Simulation summary

RbSb2Se4 in P-1 | G0W0@r2SCAN (with r2SCAN's spin-orbit coupling added) | smallest direct bandgap in single-shot GW (G₀W₀) with spin–orbit effects 2.12 eV | computed difference between the direct and fundamental band gaps (G0W0+SOC) 0.43 eV
Th5Pb4 in P63/mcm | r²SCAN | total magnetic moment per atom 0.00 μB per atom
Th(NO3)2(OH)2·2H2O in C2/c | HSE06 | smallest vertical energy difference, up to 5 eV, between the electron band and the next band near the conduction band edge in HSE06 0.17 eV
SrBi2O(BO3)2 in P63/m | HSE06 | computed band gap 3.90 eV
CaFeP in P4/nmm | r²SCAN | formation energy per atom -0.78 eV per atom
orthorhombic NdFeO3 | r2SCAN+U+rVV10 | average volume per atom 11.8 Å³/atom [lab value: volume 11.82 Å³/atom (293 K, diffraction)]
Rb8Na15AgSb8Se32 in I-4 | HSE06 | computed band gap 2.31 eV
LaSbO4 in P21/c | r2SCAN+rVV10 | computed band gap 3.06 eV